Computed values

At the DFT (LDA) level, MgCrBr6 [R-3] shows a magnetic moment of 0.25 μB per atom.
At the hybrid DFT (HSE06) level, TaPt [P4/nmm] (+3% biaxial strain in the (100) plane, other dimensions held) shows a softest optical mode frequency at q = 0 (negative if unstable) of 100.2 cm-1.
According to DFT (PBEsol), Al₄NPAs₂ [P4̄2m, tetragonal] (-2% isotropic strain within the (001) plane) (remark: without LO-TO splitting) has a highest Γ-point phonon frequency of 522 cm-1.
At the GFN1-xTB (tight binding) level, Al4P3Sb [R3m] (+2.4% uniaxial strain along [0001]) shows an E_strained − E_unstrained of 4.585 meV atom⁻¹ and a uniaxial tensile stress (negative in compression) of 2.742 GPa.
At the DFT (PBEsol) level, hafnium monosulfide [I4₁md, tetragonal] (-1% isotropic strain within the (001) plane) shows an atomic volume of 16.4 Å³ per atom.
According to PET-OMAD-S (machine-learned potential), NaLaIn2Br6 [R3] has an atomic volume of 35.4 Å³ per atom.
Measurements on unstrained ZnSe (F-43m) find a volume of 22.76 Å³/atom (diffraction). According to LC-ωPBE, zinc monoselenide [R3m, rhombohedral] (+1% isotropic strain within the (0001) plane) has an atomic volume of 22.3 Å³ per atom.
According to DFT (PBEsol), La₃ZrO [Pm3̄m, cubic] (remark: without LO-TO splitting) has a highest Γ-point phonon frequency of 324 cm-1.
At the vdW-DF-cx level, SrMgZnGa₂ [I4̄m2, tetragonal] (remark: without LO-TO splitting) shows a highest Γ-point phonon frequency of 264 cm-1.
According to DFT (r2SCAN), CsRb3Pb4Br12 [Pm] has a m_h* (harmonic average over directions) of 1.512 mₑ, a frequency of the highest optical mode at Γ in the computed cell of 150.8 cm-1 and an energy relative to the composition-weighted average of CsPbBr₃ and RbPbBr₃ in their Pnma forms of 0.164 meV atom⁻¹.
At the vdW-DF2 level, PtAgCu2 [P4mm] shows a ΔE_f of -0.04 eV per atom.
At the rVV10 level, xenon(II) fluoride [I4/mmm, tetragonal] (at p = 2 GPa) (remark: without LO-TO splitting) shows a highest Γ-point phonon frequency of 457 cm-1.
At the r2SCAN+rVV10 level, Ti3C2Al [P63/mmc] shows an atomic volume of 12.6 Å³ per atom.
At the r2SCAN+rVV10 level, Al5NP4 [Imm2] shows a calculated E_g of 0.83 eV.
According to DFT (PBEsol), NbIrCo₄ [F4̄3m, cubic] has a near-Fermi-level density of states (DOS, window half-width ≈ 0.2 eV) of 1.592 states/eV per atom, a spin polarization near the Fermi level of -57.30 %, a Voigt–Reuss–Hill shear modulus of 108.9 GPa, a Young's modulus E in the Hill approximation of 285.0 GPa, a C11 of 391.0 GPa and a C12 of 177.5 GPa.
In experiments on LaNbO4 (C2/c), the highest zone-centre phonon is 803 cm⁻¹ (at room temperature, by Raman spectroscopy, on a polycrystal). At the DFT (r2SCAN) level, lanthanum orthoniobate [I4₁/amd, tetragonal] (remark: without LO-TO splitting) shows a highest Γ-point phonon frequency of 876 cm-1.
According to hybrid DFT (HSE06), FeNiPd₂P₂ [P4̄m2, tetragonal] has a near-Fermi-level density of states (DOS, window half-width ≈ 0.4 eV) of 0.168 states/eV per atom and a frequency of the highest optical mode at Γ in the computed cell of 458.9 cm-1.
According to hybrid DFT (HSE06), HgBi2 [P-3m1] has a near-Fermi-level density of states (DOS, window half-width ≈ 0.4 eV) of 0.220 states/eV per atom and a frequency of the highest optical mode at Γ in the computed cell of 113.5 cm-1.
Experiment gives unstrained BP (zinc blende, F-43m) a band gap of 2.0 eV. According to WC, wurtzite boron monophosphide (under biaxial strain of +2.25% in the (112̄0) plane, other dimensions fixed) has a calculated E_g of 1.06 eV.
In experiments on unstrained MgSiO3 (enstatite, Pbca), the band gap is 8.8 eV (300 K, normal-incidence specular reflectance). According to SCAN0, high-pressure clinoenstatite (magnesium metasilicate) (under biaxial strain of -2.25% in the (001) plane, other dimensions fixed) has a calculated lowest direct band-gap energy E_dir of 8.186 eV.
According to DFT (PBEsol), argentic fluoride [P2₁/c, monoclinic] (+1% isotropic strain within the (001) plane) has a near-Fermi-level density of states (DOS, window half-width ≈ 0.2 eV) of 0.440 states/eV per atom, an E_strained − E_unstrained of 0.242 meV atom⁻¹ and a mean in-plane stress σ_∥ (positive = tensile) of 0.260 GPa.
At the DFT (PBEsol) level, MgGa₂Al₂ [I4/mmm, tetragonal] shows a calculated E_g of 0.00 eV.
According to HSE12, Ga₄AlN₄As [I4̄m2, tetragonal] (at p = 20 GPa) has an atomic volume of 11.7 Å³ per atom.
According to HSE03+SOC, Ti₄TaV₃Mn₂ [Amm2, orthorhombic] has a near-Fermi-level density of states (DOS, window half-width ≈ 0.2 eV) of 0.889 states/eV per atom.